alpha-antimony tritelluride | r2SCAN+rVV10 | rigidity modulus: 20 GPa | elastic modulus: 50 GPa [observed: shear modulus 18 GPa (polycrystal, 300 K, resonant ultrasound), Young's modulus 45 GPa (polycrystal, 300 K, resonant ultrasound)]
TiAuAl (space group F-43m) | r²SCAN | rigidity modulus: 61 GPa | elastic modulus: 159 GPa
Bi2PtTe4 (space group R-3m) | r2SCAN+D4 | rigidity modulus: 17 GPa | elastic modulus: 44 GPa
CsBr2Cl5 (space group P-1) | r2SCAN+rVV10 | rigidity modulus: 4 GPa | elastic modulus: 12 GPa
TaSi2P4 (space group R3m) | r2SCAN+D4 | rigidity modulus: 39 GPa | elastic modulus: 95 GPa
YMn2H (space group C2/m) | GGA-PBEsol | rigidity modulus: 45 GPa | elastic modulus: 117 GPa
Ta9Ir8AuIn2Sn7 (space group I-4m2) | r²SCAN | rigidity modulus: 80 GPa | elastic modulus: 210 GPa
HfZn<sub>2</sub>Al (space group P4/mmm) | GGA-PBEsol | rigidity modulus: 78 GPa | elastic modulus: 191 GPa